Crystal  Symmetry  System  Functional  Remark  Result  experiment
Bi1 K1 Mn1  P4/nmm, no. 129  -  LDA  -  maximum local spin moment 3.650 μB  ordered moment 4.5 μB (for Mn, give or take 0.1, at 8.5 K, by neutron diffraction, on a powder)
Ge1 Mg1 O6 Si1 Zn1  R3, no. 146  (0001) biaxial strain, ε = +3%  PBE  -  lattice strain perpendicular to the (0001) planes -1.519 %  -
chromium antimony trisulfide  P3m1, no. 156  -  PBE  doubtful: it includes the strain energy of another functional's geometry  E_f -0.31 eV/atom  -
MgZn7O8  R3m  -1% biaxial strain in the (10-10) plane  PBE  -  lattice parameter c 63.37 angstrom; volumetric mass density 5.169 g/cm³; average distance from each atom to its closest neighbor 1.994 angstrom; d_min(Mg–first shell) 1.981 angstrom; longest Mg–neighbour distance in the first coordination sphere 1.984 angstrom; lattice strain perpendicular to the (10-10) planes 1.041 %  -
Ga1 In1 O3  P6_3/mmc, no. 194  -  PBE+D3(BJ)  -  c33 264.1 GPa; c44 87.98 GPa; ν (Hill average) 0.317; longitudinal sound speed in the polycrystalline material 6.464 km/s; transverse sound velocity vt of the polycrystalline aggregate 3.347 km/s; Debye temperature from elastic constants 487.8 K  -
Cd1 Mn1 Te2  Cmmm, no. 65  -  PBE  -  net magnetization 0.00 μB per atom  -
CuPt-ordered InGaP2  R3m, no. 160  -  PBEsol  -  volume 22.7 Å^3/atom  -
rutile ZnF2  P42/mnm  +1.6% uniaxial strain along [100], other dimensions held  PBEsol  -  E_strained − E_unstrained 0.682 meV per atom; uniaxial normal stress (compression negative) 1.971 GPa  -